With PBEsol, we obtain for Ba4H4IBr3 (I4mm) a volume per atom of 25.0 Å^3/atom.
With LDA, we obtain for HfTiCu (P4/nmm, No. 129) a density of electronic states g(E) within roughly 0.2 eV on either side of the Fermi level of 0.649 states/eV per atom.
Calculations on ZnTlAs₃O₆ (R3, No. 146) with HSE03 (remark: without LO-TO splitting) yield a highest optical phonon frequency at Γ of 827 cm-1.
With PBEsol, we obtain for CsRbP₂F₈ (C2, No. 5) an arithmetic mean of the Voigt and Reuss shear moduli of 4.08 GPa, an aggregate Young's modulus Y (VRH) of 11.06 GPa, a Poisson's ratio (Voigt–Reuss–Hill average) of 0.356, an aggregate compressional wave velocity VP of 2.454 km s⁻¹ and a shear sound speed (polycrystalline) of 1.160 km s⁻¹.
With SevenNet-l3i5 (machine-learned potential), we obtain for MgAu₂Sn (P4/mmm, No. 123) (remark: without LO-TO splitting) a highest optical phonon frequency at Γ of 182 cm-1.
Calculations on La₅YAu₄Hg₂ (I4mm, No. 107) with PBEsol yield a density of electronic states g(E) within roughly 0.4 eV on either side of the Fermi level of 0.931 states/eV per atom, an arithmetic mean of the Voigt and Reuss shear moduli of 19.27 GPa, an aggregate Young's modulus Y (VRH) of 53.00 GPa, an elastic modulus C11 of 102.9 GPa, an elastic modulus C12 of 50.95 GPa and an elastic modulus C13 of 60.17 GPa.
With PBEsol, we obtain for Sr₂AgZn (Amm2, No. 38) (remark: without LO-TO splitting) a highest optical phonon frequency at Γ of 138 cm-1.
With EAM (force field), we obtain for Ti5Al2 (C2/m) (at 3 GPa) (remark: doubtful: it relaxed to a cell whose proportions differ from the given one's by over 8%; without LO-TO splitting) a highest optical phonon frequency at Γ of 382 cm-1.
Calculations on BaPd2P4 (I4/mmm) with PET-OMat-S (machine-learned potential) yield a volume per atom of 20.2 Å^3/atom.
Calculations on La₂TeSeHF (Imm2, No. 44) with PBEsol (remark: doubtful) yield an orientationally averaged electronic relative permittivity εr,∞ of 8.279 and a directionally averaged long-wavelength refractive index of 2.877.
With GAM, we obtain for ZrSnS₂Se₂ (Cm, No. 8) (remark: doubtful: it includes the strain energy of another functional's geometry) an E_form of -0.54 eV/atom.
Calculations on Y₆In₂O (Fm3̄m, No. 225) with vdW-DF2 yield a theoretical band gap of 0.00 eV.
With r2SCAN, we obtain for ilmenite MgSnO₃ (remark: doubtful: two programs disagree under PBEsol) a birefringence Δn (ne − no) of -0.089.
Calculations on Y₂ScAlO₆ (C2/m, No. 12) with PBEsol yield a volume per atom of 11.2 Å^3/atom.
Calculations on gamma-GaSe (R3m, No. 160) (+1.6% uniaxial strain along [11-20], other dimensions held) with r²SCAN+D3(BJ) yield a lowest zone-centre optic mode frequency (negative when imaginary) of 59.05 cm-1.
With MS0, we obtain for Sn₂CSi (C2, No. 5) an E_form of 0.55 eV/atom.
Calculations on PdNiIn2 (Fm-3m) with LDA yield a density of electronic states g(E) within roughly 0.2 eV on either side of the Fermi level of 0.379 states/eV per atom and a mean carrier speed at the Fermi energy of 9.077 10⁵ m/s.
With PBEsol, we obtain for Ca₃AlO (Pm3̄m, No. 221) (-0.5% uniaxial strain along [110]) (remark: doubtful: the k-mesh, or the interpolation on it, may be too coarse; without LO-TO splitting) a highest optical phonon frequency at Γ of 284 cm-1.
With r2SCAN, we obtain for Fr2TiCl6 (Fm-3m) an orientationally averaged electronic relative permittivity εr,∞ of 2.993, a directionally averaged long-wavelength refractive index of 1.730 and a birefringence Δn (ne − no) of 0.000.
With HSE06, we obtain for Sn2Bi2Te5 (P-3m1) a theoretical band gap of 0.73 eV.
With HSE06, we obtain for Cu₂SnS₃ (Imm2, No. 44) (-2% biaxial strain in the (001) plane) (remark: doubtful) a theoretical minimum direct band gap of 0.643 eV.
With HSE06, we obtain for K₂CrO₂ (P3̄m1, No. 164) an E_form of -1.13 eV/atom.
With MACE-MPA-0 (machine-learned potential), we obtain for InSb-IV (Cmcm) (+1.2% uniaxial strain along [001]) (remark: doubtful: it relaxed to a cell whose proportions differ from the given one's by over 8%; without LO-TO splitting) a highest optical phonon frequency at Γ of 132 cm-1. Experiment gives unstrained InSb (zinc blende, F-43m) a highest zone-centre phonon of 180 cm⁻¹ (Raman spectroscopy).
With LDA, we obtain for Zn₅CdS₂Se₄ (P1, No. 1) a theoretical band gap of 1.13 eV.